Simulation summary

Compound, Space group, Case, Functional, Remark, Result, expt.
lanthanum tantalate (LaTaO4), P2/c, -, LDA, -, ΔEf -3.59 eV per atom, -
CdCaC2O6, R-3, -, HSE06@PBE, -, theoretical electronic band gap 5.51 eV, -
Al6CuPt2NiCo2, Pmm2, -, PBEsol, -, electronic density of states near the Fermi level (within about 0.4 eV) 0.362 states/eV per atom; spin polarization near the Fermi level 9.94 %; maximum atom-resolved spin moment 0.598 μ_B; mixing energy relative to Co2Ni3CuAl6 and Co2Pt3CuAl6 in the Pmm2 structure 3.180 meV/atom, -
ReRuB4, P-6m2, "neutral B vacancy (site 1 of 2), 24-atom cell", revTPSS, -, electronic density of states near the Fermi level (within about 0.4 eV) 0.286 states/eV per atom, -
Sn2Nb, Fddd, "(0 1 0) face, 5.0-Å-thick slab", PBE, -, average nearest-neighbor distance 2.772 Å; vertical distance between the film's topmost and bottommost nuclei 3.242 Å; shortest interatomic contact 2.548 Å, -
NbSSe, P-6m2, "neutral S-on-Se antisite, 24-atom cell, from the pure elements", LDA, doubtful: it includes the strain energy of another functional's geometry, ΔEf -0.54 eV, -
WO3, Pm-3m, "neutral W vacancy, 32-atom cell, W-rich", PBE, doubtful: it includes the strain energy of another functional's geometry, ΔEf 17.82 eV, -
BiCuOTe, P4/nmm, "(1 0 0) face, 4.1-Å-thick slab", PBE, -, vacuum work function 3.82 eV, -
alpha-quartz GeO2, P3221, "(0001) surface, 7.7 Å film", PBE, -, theoretical electronic band gap 2.61 eV, "bulk GeO2 (hexagonal, quartz type, P3121): band gap 6.6 eV"
InSc2YN4, I-4m2, "neutral N vacancy defect (Vac_N) (next to 1 In, 3 Sc and 2 Y), calculated in a cell of 32 atoms", PBE, -, average outward breathing displacement of the defect's nearest neighbours 0.041 Å; maximum change in position of a host atom 0.187 Å, -
cubic SrF2, Fm-3m, "(111) surface, 16.9 Å film", PBE, -, surface energy γ 0.34 J/m², "surface energy 0.42 J/m² (single crystal, (111) face, cleavage)"
zincblende iron mononitride, -, -, MACE-MPA-0 (machine-learned potential), -, atomic volume 9.7 Å3/atom, volume 9.99 Å³/atom (diffraction)
PbCa3I8, P-3m1, -, PET-MAD-S 1.6+D3(BJ) (machine-learned potential), -, atomic volume 40.5 Å3/atom, -
In2Li, P-3m1, -, PBE, -, electronic density of states near the Fermi level (within about 0.2 eV) 0.313 states/eV per atom; average vF 9.546 10⁵ m/s, -
BN, P-6m2, "Si substituting for N (site 2 of 2), 1 in 18", rev-vdW-DF2, -, lattice parameter a 2.525 Å; unit-cell parameter c 7.404 Å; average bond length at the dopant site (3 nearest neighbors) 1.932 Å; lattice volume change on a per-atom basis 15.53 %, -
ordered W0.25Mo0.75S2, Pmm2, -, PBE0@PBE, -, theoretical largest gap near EF 2.081 eV; theoretical electronic gap between occupied and empty levels 2.081 eV, -
As3P, R-3m, -, LDA, -, elastic constant C33 69.06 GPa; elastic constant C44 61.19 GPa, -
Sn5Li2, P4/mbm, "(1 0 0) face, 15.3-Å-thick slab", PBEsol, -, average nearest-neighbor distance 2.974 Å; vertical distance between the film's topmost and bottommost nuclei 13.89 Å; shortest interatomic contact 2.900 Å, -
GeSc4Te7, P-3m1, "neutral Sc vacancy defect (Vac_Sc) (site 1 of 2), 36-atom supercell, referenced to the pure elements", LDA, doubtful: it includes the strain energy of another functional's geometry, ΔEf 4.93 eV, -
orthorhombic magnesium germanium nitride, -, "(0 1 0) face, 10.0-Å-thick slab", PET-OMat-S (machine-learned potential), -, surface energy γ 1.65 J/m², -
ordered GeS0.5Se0.5, -, "Al on the Ge site (Al_Ge) (next to 2 S and 1 Se) in a sheet, 6.25% Al doping", PBEsol, -, thickness between the outermost atoms 3.215 Å; average bond length at the dopant site (3 nearest neighbors) 2.299 Å; relative change in area per atom 0.885 %, -
rutile-type silica, -, "N on the O site (N_O), 6.25% N doping", mBJ, -, net magnetic moment of the simulation cell (spin only) 1 μ_B; maximum atom-resolved spin moment 0.648 μ_B, -
ordered Cd0.4Zn0.6Se0.4Te0.6, R3m, "(11-20) face, 4.4-Å-thick slab", PBE, -, average nearest-neighbor distance 2.548 Å; vertical distance between the film's topmost and bottommost nuclei 3.129 Å; shortest interatomic contact 2.407 Å, -
HfSi3O8, C2/m, "N on the O site (N_O) (site 1 of 3), 12.5% N doping", HSE06@PBE, -, theoretical electronic gap between occupied and empty levels 2.965 eV; net magnetic moment of the simulation cell (spin only) 1 μ_B; maximum atom-resolved spin moment 0.312 μ_B, -
magnesium sulfate (MgSO4), Cmcm, -, LDA, -, average electron effective mass 0.51 m_e, -
NiCoFe2, Pmmm, "(1 1 0) face, 4.0-Å-thick slab", PBEsol, -, vacuum work function 4.92 eV, -
HfTaC2, P4/mmm, "(110) surface, 9.0 Å film", LDA, -, vacuum work function 3.80 eV, -
ordered Hf0.25Zr0.75O2, I-42m, "neutral Zr vacancy defect (Vac_Zr) (site 1 of 2), 24-atom supercell, referenced to the pure elements", PBEsol, -, ΔEf 16.93 eV, -
L21 Rh2MnGe, -, "(1 1 0) face, 8.5-Å-thick slab", PBE, -, electronic density of states near the Fermi level (within about 0.2 eV) 0.585 states/eV per atom; spin polarization near the Fermi level 25.89 %; maximum atom-resolved spin moment 3.828 μ_B, -
Si4Ge3C, P-43m, "In on the Si site (In_Si), 1 out of 16", PBE, -, electronic density of states near the Fermi level (within about 0.4 eV) 0.172 states/eV per atom, -
MgCd3SSe3, R3m, "(11-20) surface, 8.5 Å film", RPBE, doubtful: it includes the strain energy of another functional's geometry, surface energy γ 0.26 J/m², -
InGa2As2Sb, P3m1, "(11-20) surface, 8.4 Å film", LDA, -, E_vac − E_CBM 4.05 eV, -